[PBE] GaP (R-3m): theoretical minimum direct energy gap = 1.148 eV [measured: GaP (F-43m): smallest direct gap = 2.76 eV (E0 transition)]
[r2SCAN+rVV10] alpha-quartz SiO2, -1.5% biaxial strain in the (0001) plane: theoretical minimum direct energy gap = 6.479 eV [measured: unstrained SiO2 (P42/mnm): optical gap = 8.75 eV (single crystal, 290 K, optical absorption threshold)]
[PBE] BaLiB3S6 (Cc, #9), +3% biaxial strain in the (001) plane, other dimensions held: theoretical minimum direct energy gap = 2.949 eV
[PBE+D3(BJ)] vacancy-ordered double perovskite Cs2SnCl6 (Fm-3m): theoretical minimum direct energy gap = 2.647 eV [measured: band gap = 3.9 eV (vacancy-ordered double perovskite)]
[PBE+SOC] rock-salt RbBr (Fm-3m, #225), at 0.5 GPa: theoretical minimum direct energy gap = 4.125 eV [measured: RbBr (rocksalt, Fm-3m) at ambient pressure: band gap = 7.4 eV]
[r2SCAN0] AlSc2YN4 (P2/m, #10): theoretical minimum direct energy gap = 2.377 eV
[LDA (VWN)] h-BN (P63/mmc), -1.5% biaxial strain in the (0001) plane, other dimensions held: theoretical minimum direct energy gap = 3.522 eV [measured: BN (hexagonal (h-BN), P63/mmc): smallest direct gap = 6.45 eV (film, doped, 300 K, photocurrent excitation spectroscopy)]
[HSE06@PBE] MgZn4O5 (Cm), +1% biaxial strain in the (100) plane, other dimensions held: theoretical minimum direct energy gap = 2.852 eV [measured: Zn0.8Mg0.2O (alloy, Fm-3m): smallest direct gap = 4.73 eV (film, abstract says band gap)]